{"formula": "ordered GeS0.75Se0.25", "sg": "Cmmm, No. 65", "xc": "PBEsol", "volumetric mass density [g cm⁻³]": 4.921, "average nearest-neighbour interatomic distance [Å]": 2.679, "lattice constant a [Å]": 7.630, "lattice parameter b [Å]": 10.79, "c [Å]": 3.816, "mean Ge-site bond distance (CN = 6) [Å]": 2.698}
{"formula": "PtNiSi2", "sg": "P4mm", "xc": "PBE", "density of states within about 0.2 eV of the Fermi energy [states/eV per atom]": 0.253, "average Fermi velocity [10⁵ m/s]": 5.544}
{"formula": "BiGaO3", "sg": "C2/m", "case": "-0.8% uniaxial strain along [001]", "xc": "PET-OMat-S (machine-learned potential)", "V/N [Å³/atom]": 14}
{"formula": "InZnScO4", "sg": "R3m, No. 160", "case": "+0.75% (11-20) biaxial strain", "xc": "mBJ", "theoretical band gap [eV]": 3.3}
{"formula": "antiperovskite CdCNi3", "xc": "PBEsol", "E_form [eV per atom]": 0.0}
{"formula": "ZnFe2B2", "sg": "Cmmm, No. 65", "xc": "PBE", "density of states within about 0.2 eV of the Fermi energy [states/eV per atom]": 0.384, "spin polarization near the Fermi level [%]": 26.19, "max. atomic spin moment m_s [Bohr magnetons]": 1.111}
{"formula": "FeNi3", "sg": "R-3m, No. 166", "xc": "WC", "density of states within about 0.2 eV of the Fermi energy [states/eV per atom]": 1.222, "average Fermi velocity [10⁵ m/s]": 2.696, "spin polarization near the Fermi level [%]": -61.20, "max. atomic spin moment m_s [Bohr magnetons]": 2.354, "measured": "FeNi3 (Cu3Au type (L1_2), Pm-3m): ordered moment = 2.97 μB (for Fe, 298 K, neutron diffraction and magnetization)"}
{"formula": "WSSe", "case": "2D form", "xc": "GFN1-xTB (tight binding)", "average electron effective mass [m_0]": 0.45}
{"formula": "Nb2Hf3C5", "sg": "R-3m, No. 166", "case": "under 2.5 GPa", "xc": "LAK", "density of states within about 0.2 eV of the Fermi energy [states/eV per atom]": 0.265}
{"formula": "AgHZnP2O7", "sg": "P-1, No. 2", "xc": "PBE+D3", "remark": "doubtful: it includes the strain energy of another functional's geometry", "E_form [eV per atom]": -1.7}
{"formula": "RuZrPb2O6", "sg": "R3m, No. 160", "case": "same cell size and shape as Pb2ZrSnO6", "xc": "PBE", "average nearest-neighbour interatomic distance [Å]": 2.148, "mean Ru-site bond distance (CN = 6) [Å]": 2.045}
{"formula": "TeSe3", "sg": "P4/mmm, No. 123", "case": "+0.8% [001] uniaxial strain", "xc": "r²SCAN", "mean transverse normal strain [%]": -0.238}
{"formula": "Ti3CN2", "sg": "Immm, No. 71", "case": "-1.2% (010) biaxial strain", "xc": "GFN1-xTB (tight binding)", "V/N [Å³/atom]": 9}
{"formula": "Nb2PbCaO6", "sg": "Amm2, No. 38", "xc": "PBEsol", "E_form [eV per atom]": -2.5}
{"formula": "Ca2ZrSnO6", "sg": "P4/mmm", "xc": "PBEsol", "average electron effective mass [m_0]": 0.36}
{"formula": "AlInO3", "sg": "R3c, No. 161", "case": "+1% (0001) biaxial strain", "xc": "PBE", "lattice constant a [Å]": 5.251, "c [Å]": 13.43, "volumetric mass density [g cm⁻³]": 5.899, "average nearest-neighbour interatomic distance [Å]": 1.962, "smallest first-neighbour distance of oxygen [Å]": 1.917, "longest O bond length in the first coordination shell [Å]": 2.310}
{"formula": "Zn6MoV", "sg": "P4/mmm, No. 123", "case": "+1.6% (100) biaxial strain", "xc": "PBEsol", "theoretical band gap [eV]": 0.0}
{"formula": "Na2AgSbBr6", "sg": "Fm-3m", "xc": "SevenNet-l3i5 (machine-learned potential)", "V/N [Å³/atom]": 35}
{"formula": "ordered Hf0.5Zr0.5O2", "sg": "P-4m2, No. 115", "case": "uniaxial [001] strain of +2.4%, laterally clamped", "xc": "PBEsol", "wavenumber of the lowest-lying optical phonon at the Brillouin zone centre (negative if imaginary) [1/cm]": 72.31, "average electronic part of the relative permittivity": 5.311}
{"formula": "MnWO4", "sg": "Cmmm, No. 65", "xc": "PBE", "compression modulus [GPa]": 127, "measured": "MnWO4 (P2/c): bulk modulus = 131 GPa (single crystal, high-pressure single-crystal diffraction of Macavei and Schulz)"}
{"formula": "FeSrNSe2", "sg": "P4/mmm, No. 123", "xc": "PBE", "density of states within about 0.2 eV of the Fermi energy [states/eV per atom]": 0.842, "spin polarization near the Fermi level [%]": -35.76, "max. atomic spin moment m_s [Bohr magnetons]": 1.377}
{"formula": "CaIn2", "sg": "P63/mmc", "xc": "PBE+D3(BJ)", "remark": "doubtful: it includes the strain energy of another functional's geometry", "E_form [eV per atom]": -0.5}
{"formula": "Al3PAs2", "sg": "I-4m2, No. 119", "case": "uniaxial [001] strain of +3.6%, laterally clamped", "xc": "PBE", "ΔE vs. the undeformed cell [meV atom⁻¹]": 9.744, "uniaxial stress σ (positive in tension) [GPa]": 3.851}
{"formula": "Fe4RuPd", "sg": "Cmme, No. 67", "case": "+1.2% (001) biaxial strain", "xc": "PBE", "V/N [Å³/atom]": 13}
{"formula": "Ga2In2As3P", "sg": "P3m1, No. 156", "case": "+3% biaxial strain parallel to (10-10), zero out-of-plane strain", "xc": "PBEsol", "average nearest-neighbour interatomic distance [Å]": 2.527, "smallest first-neighbour distance of arsenic [Å]": 2.526, "longest As bond length in the first coordination shell [Å]": 2.707}
{"formula": "Ga3In2As2Sb3", "sg": "Cm, No. 8", "xc": "PBEsol", "V/N [Å³/atom]": 28}
{"formula": "ZrSiC2", "sg": "P6_3mc, No. 186", "xc": "WC", "theoretical band gap [eV]": 0.8}
{"formula": "wurtzite indium monoantimonide", "sg": "P6_3mc, No. 186", "xc": "PBEsol+D3(BJ)", "V/N [Å³/atom]": 34, "measured": "InSb (F-43m): volume = 34.12 Å³/atom (diffraction)"}
{"formula": "ordered Ta0.5Nb0.5N", "sg": "P-6, No. 174", "case": "-1% (0001) biaxial strain", "xc": "LAK", "remark": "doubtful", "density of states within about 0.4 eV of the Fermi energy [states/eV per atom]": 0.104}
{"formula": "CoIrSi2", "sg": "P2_1, No. 4", "case": "+1.2% (001) biaxial strain", "xc": "PBEsol", "ΔE vs. the undeformed cell [meV atom⁻¹]": 3.297, "average in-plane normal stress (+ tensile, − compressive) [GPa]": 3.727}
{"formula": "h-BN", "sg": "P63/mmc", "xc": "HSE06@PBE", "theoretical band gap [eV]": 4.8, "measured": "band gap = 6.4 eV (hexagonal, approximate)"}
{"formula": "Sn2CGe", "sg": "P6_3mc, No. 186", "xc": "r²SCAN", "density of states within about 0.2 eV of the Fermi energy [states/eV per atom]": 0.176}